Simulation summary

tetragonal barium peroxide, ε = +2% along [100], all other strain components zero / DFT (PBEsol) (remark: without LO-TO splitting) / highest zone-center phonon frequency 918 cm-1; vs experiment: unstrained BaO2 (I4/mmm): highest zone-centre phonon 843 cm⁻¹ (powder, Raman)
InGaSe2 [P63mc] / PBE+D3 (remark: without LO-TO splitting) / highest zone-center phonon frequency 278 cm-1
zirconium ditelluride, two-dimensional (2D) nanosheet, in-plane strain: -0.75%, biaxial / DFT (PBEsol) (remark: without LO-TO splitting) / highest zone-center phonon frequency 220 cm-1
LaYS3 [P3m1] / DFT (LDA) (remark: without LO-TO splitting) / highest zone-center phonon frequency 299 cm-1
RuCo2TiSi4 [R-3m] / SevenNet-0 (machine-learned potential) (remark: without LO-TO splitting) / highest zone-center phonon frequency 390 cm-1
InBPSb [R3m], at 6 GPa / DFT (r2SCAN) (remark: without LO-TO splitting) / highest zone-center phonon frequency 722 cm-1
HgGa5 [P-6m2] / PET-MAD-S 1.6 (machine-learned potential) (remark: without LO-TO splitting) / highest zone-center phonon frequency 150 cm-1
Mg2Sn2SiO8 [C2/m] / rigid-ion Morse (force field) (remark: without LO-TO splitting) / highest zone-center phonon frequency 838 cm-1
SnSi3C4 [P3m1] / DFT (PBEsol) (remark: without LO-TO splitting) / highest zone-center phonon frequency 894 cm-1
NiAgSi4 [P4/mmm] / SevenNet-0 (machine-learned potential) (remark: without LO-TO splitting) / highest zone-center phonon frequency 342 cm-1
LiScS2 [P3m1], constrained to the LiAlS2 lattice / MACE-MPA-0 (machine-learned potential) (remark: without LO-TO splitting) / highest zone-center phonon frequency 450 cm-1
BAlSb2 [P-4m2], -1.2% [110] uniaxial strain / DFT (PBE) (remark: without LO-TO splitting) / highest zone-center phonon frequency 507 cm-1
hafnium silicate [P-6m2], (10-10) biaxial strain, ε = -1% / DFT (PBEsol) (remark: without LO-TO splitting) / highest zone-center phonon frequency 1185 cm-1; vs experiment: unstrained HfSiO4 (I41/amd): highest zone-centre phonon 1018 cm⁻¹ (Raman spectroscopy)
CuCNO [R3m] / DFT (PBEsol) (remark: without LO-TO splitting) / highest zone-center phonon frequency 2363 cm-1
Hf2ZrN2 [R-3m] / PET-OMAD-S (machine-learned potential) (remark: without LO-TO splitting) / highest zone-center phonon frequency 516 cm-1
L12 LiAl3, shear strain of +2.25% between the [001] and [110] directions / DFT (PBE) (remark: without LO-TO splitting) / highest zone-center phonon frequency 375 cm-1